Calculated properties

| formula | symmetry | method | remark | result | experimental value |
|---|---|---|---|---|---|
| B2 cobalt aluminide(111) | Pm-3m, cubic | r²SCAN | - | surface energy σ 2.61 J/m2 | - |
| Ba2Y2S5 | P21/m | r²SCAN | - | V/N 27.7 Å3/atom | - |
| NaSiON | Pna2_1, orthorhombic | r²SCAN | - | V/N 11.7 Å3/atom | - |
| V2NiCu | P21/m | r²SCAN | - | magnetization M 0.00 μ_B/atom | - |
| zinc arsenide (Zn3As2) | R-3, rhombohedral | HSE06 | - | calculated band gap 0.67 eV | Zn3As2 (I41/acd): band gap 1.0 eV |
| AlSiCN | P3m1 | HSE06 | - | calculated smallest direct gap 5.36 eV | - |
| MnIr3(10-17) | R-3m, rhombohedral | r²SCAN | - | vacuum work function 4.98 eV | - |
| Fe2Ru3IrSn2 | Pn-3m | r²SCAN | - | maximum local magnetic moment 3.41 Bohr magnetons; μ_0M_s 0.89 T; magnitude of the spin polarisation of the Fermi-level density of states 62 %; energy advantage of parallel spin alignment over the best alternative arrangement 187 meV per magnetic atom | - |
| Ta21Os8C18 | P-3, trigonal | r²SCAN | - | crystal density 16.06 g/cm3; energy relative to competing phases 82 meV atom⁻¹; atomization energy per atom 8.36 eV/atom; DOS at the Fermi level 0.48 per eV per atom | - |
| TiTc(221) | Pm-3m, cubic | r²SCAN | - | vacuum work function 4.04 eV | - |
| Cd3Cr9TeS15 | P1, triclinic | r²SCAN | - | shear modulus μ 31 GPa; Young's modulus E 82 GPa | - |
| KCo3Ru4O12 | P-1, triclinic | r²SCAN | the magnetic order is undecided | maximum local magnetic moment 2.51 Bohr magnetons; μ_0M_s 0.20 T; magnitude of the spin polarisation of the Fermi-level density of states 100 %; energy advantage of parallel spin alignment over the best alternative arrangement -16 meV per magnetic atom | - |